Simulation summary

chalcopyrite silver indium sulfide, Cu substituting for Ag, 1 in 8
functional: HSE06
theoretical maximum gap around the Fermi energy: 1.379 eV
theoretical E_LUMO − E_HOMO: 1.379 eV
experiment: undoped AgInS2 (chalcopyrite, I-42d): band gap = 1.9 eV (298 K, low-temperature form)

Ti4AuC2As (P-6m2), (11-20) facet, 4.6 Å film
functional: r2SCAN
WF: 3.94 eV

Y2Rh3GaGe4 (P-4m2)
functional: r2SCAN
DOS within ~0.4 eV of EF: 0.440 states/eV per atom

tetragonal VIr, Rh substituting for Ir, 1 in 16
functional: r2SCAN
a-axis lattice constant: 2.738 angstrom
unit-cell parameter c: 3.637 angstrom
relative change in mean atomic volume: -0.093 %

CdI2-type palladium ditelluride
functional: optPBE-vdW
DOS within ~0.4 eV of EF: 0.525 states/eV per atom

HfGaAl2 (I4/mmm), neutral antisite Hf on the Al sublattice, 36-atom cell, from the pure elements
functional: HSE06
remark: doubtful: it includes the strain energy of another functional's geometry
defect formation energy: 1.34 eV

rubidium difluoroiodate (Pca21), (100) facet, 4.2 Å film
functional: HSE06
surface energy σ: 0.14 J/m²

Ba2Y2LiCuSe6 (Pm)
functional: PBEsol
volume per atom: 26.3 A^3/atom

CdZn7S6Te2 (Cm), Sb substituting for Te (next to 1 Cd and 3 Zn), 1 in 4
functional: PBEsol
theoretical E_LUMO − E_HOMO: 0.000 eV

fergusonite YNbO4 (C2/c)
functional: r2SCAN0
theoretical maximum gap around the Fermi energy: 6.379 eV
theoretical E_LUMO − E_HOMO: 6.379 eV
experiment: band gap = 4.1 eV

Cs3RbNa2As2 (P3m1)
functional: r2SCAN
remark: doubtful
mh* (harmonic average over directions): 2.524 mₑ

L12-ordered CrPt3, Rh substituting for Cr, 1 in 8
functional: OFR2
remark: doubtful: it includes the strain energy of another functional's geometry
substitution energy: 1.34 eV

Pt5Ag (Cmmm)
functional: WC
DOS within ~0.2 eV of EF: 1.152 states/eV per atom

Hf2TaMoSi2 (Pmn21), (100) surface, 7.0 Å film
functional: PET-OMAD-S (machine-learned potential)
surface energy σ: 2.75 J/m²

cobalt(III) chloride, neutral antisite Cl on the Co sublattice in a sheet, 32-atom cell
functional: PBEsol
total spin moment ms of the cell: 2 Bohr magnetons
maximum site-projected spin moment: 0.368 Bohr magnetons

CaSnO3 (R-3), Lu substituting for Ca, 12.5% Lu
functional: HSE06
theoretical maximum gap around the Fermi energy: 4.425 eV
theoretical E_LUMO − E_HOMO: 0.000 eV
experiment: undoped CaSnO3 (R-3): band gap = 4.4 eV (powder, optical absorption)